Computed values

Calculations on hexagonal VGa2 intermetallic [No. 180] with revTPSS yield a V/N of 14.5 Å^3/atom.

With GGA-PBEsol, we obtain for fcc Co a net spin moment of 1.58 μ_B/atom. In the lab, it shows a saturation moment per atom of 1.74 μB (fcc, saturation magnetization).

With GGA-PBEsol, we obtain for orthorhombic HfGeZr2S8 [No. 21] (remark: doubtful: it includes the strain energy of another functional's geometry) a ΔHf of -1.10 eV per atom.

Calculations on NbSeTe [P3m1] with PBE+D3(BJ) yield a configurational energy relative to the ordered P-6m2 structure containing 35% unlike pairs of -0.800 meV/atom.

With r²SCAN, we obtain for orthorhombic strontium yttrium cobalt oxide SrY2CoO5 [No. 71] (no spin) (remark: doubtful: it includes the strain energy of another functional's geometry) a relative energy (reference: run with ferromagnetic initial moments) of 1001 meV per Co atom.

With r²SCAN, we obtain for tetragonal lead tin titanium oxide Pb2SnTiO6 [No. 99] (remark: doubtful: it includes the strain energy of another functional's geometry) a ΔHf of -2.06 eV per atom.

With GGA-PBE, we obtain for In2HfZrSi2 [P-3m1] (at 6 GPa) a DOS near EF (about ±0.2 eV) of 0.673 states/eV per atom.

Calculations on Pt [Fm-3m] with MEAM (force field) yield a V/N of 15.0 Å^3/atom. Experiment gives it a volume of 15.09 Å³/atom (diffraction).

With PET-MAD-S 1.6 (machine-learned potential), we obtain for ZrTaN2 [P-6m2] a V/N of 11.2 Å^3/atom.

With rev-vdW-DF2, we obtain for trigonal ordered In0.5Sc0.5N [No. 156] (+1% uniaxial strain along [1-100]) (remark: doubtful) a directionally averaged hole effective mass (harmonic mean) of 0.537 m₀.

With r²SCAN+D3(BJ), we obtain for monoclinic ordered WSe0.25Te1.75 [No. 6] (+3% biaxial strain in the (001) plane) a DOS near EF (about ±0.4 eV) of 0.282 states/eV per atom, a strain energy per atom of 23.06 meV/atom and a mean in-plane normal stress in the tension-positive convention of 4.622 GPa.

With PET-OMat-S (machine-learned potential), we obtain for NiCd4 [I4/mmm] (remark: without LO-TO splitting) a highest-frequency Γ mode without LO–TO splitting of 189 cm⁻¹.